Computed values

Ti6Al2O (Fm-3m) was studied in LDA, where its bulk modulus equals 153 GPa. Within GGA-PBEsol, Pd8Zn (I4/mmm) is found to have a bulk modulus of 197 GPa. Within GGA-PBEsol, Ge5C3 (I-42m) is found to have a bulk modulus of 138 GPa. AsTeS (C2/m) was studied in PET-OMAD-S (machine-learned potential) (remark: doubtful: it relaxed to a cell whose proportions differ from the given one's by over 8%), where its bulk modulus equals 25 GPa. Within PET-MAD-S 1.6 (machine-learned potential), Ti2MoRu9 (P-3m1) is found to have a bulk modulus of 236 GPa. Lu2HfZrN2O4 (C2) was studied in MACE-MPA-0+D3(BJ) (machine-learned potential), where its bulk modulus equals 177 GPa. HfMn2Pt9 (P-3m1) was studied in PET-OMat-S (machine-learned potential), where its bulk modulus equals 206 GPa. RbZn5 (P6/mmm) was studied in GGA-PBEsol, where its bulk modulus equals 41 GPa. CdGa2Se2 (R-3m) was studied in GGA-PBEsol, where its bulk modulus equals 22 GPa. Within SevenNet-0 (machine-learned potential), Hf2Ti3N4 (P-3m1) is found to have a bulk modulus of 190 GPa. Within PET-MAD-S 1.6 (machine-learned potential), W3NbC4 (Cmm2) is found to have a bulk modulus of 297 GPa. Ba2SeF2 (I4/mmm) was studied in PET-MAD-S 1.6+D3(BJ) (machine-learned potential), where its bulk modulus equals 47 GPa. Within GFN1-xTB (tight binding), Ga4PAs2Sb (I-4) is found to have a bulk modulus of 59 GPa. NaInTiF6 (P312) was studied in PET-MAD-S 1.6 (machine-learned potential), where its bulk modulus equals 27 GPa. BeAg2GeS4 (I-4) was studied in GGA-PBEsol, where its bulk modulus equals 76 GPa. Within GGA-PBEsol, D03 Mg3La is found to have a bulk modulus of 40 GPa. Within PET-OMAD-S (machine-learned potential), ordered Sr0.25Ca0.75SbN (Cm) is found to have a bulk modulus of 53 GPa. Within PET-MAD-S 1.6 (machine-learned potential), In5C3N (P63mc) is found to have a bulk modulus of 105 GPa. Within GGA-PBEsol, ordered YZn2Al0.5Ga1.5 (C222) is found to have a bulk modulus of 88 GPa. HgInAsSe (R3m) was studied in r²SCAN, where its bulk modulus equals 53 GPa. In experiments on MoB2 (R-3m), the bulk modulus is 314 GPa (powder, synchrotron XRD in diamond anvil cell to 24.1 GPa). MoB2 (Pmmn) was studied in BEEF-vdW, where its bulk modulus equals 282 GPa. LuCu4Au (F-43m) was studied in GGA-PBEsol, where its bulk modulus equals 144 GPa. Within PET-OMat-S (machine-learned potential), Li2Ba2ZrSeS4 (C2/m) is found to have a bulk modulus of 40 GPa. Within r²SCAN, GaTaO4 (F-43m) is found to have a bulk modulus of 99 GPa. Within GFN1-xTB (tight binding), BAl3P3As (P3m1) is found to have a bulk modulus of 84 GPa. Within GGA-PBEsol, BaAlF6 (Fm-3m) is found to have a bulk modulus of 43 GPa. Within GGA-PBEsol, ordered GaP0.8As0.2 (Imm2) is found to have a bulk modulus of 82 GPa. Within GGA-PBEsol, BaSrZn2In2 (P-3m1) is found to have a bulk modulus of 38 GPa. Rb4Br2IClF4 (Amm2) was studied in GGA-PBEsol, where its bulk modulus equals 19 GPa. Within HSEsol, ordered Mg0.25Cd0.75Te0.5S0.5 (Fmm2) is found to have a bulk modulus of 51 GPa. MgAg5 (F-43m) was studied in HISS, where its bulk modulus equals 72 GPa. Within GGA-PBEsol, Mo2CSi (Pmm2) is found to have a bulk modulus of 249 GPa.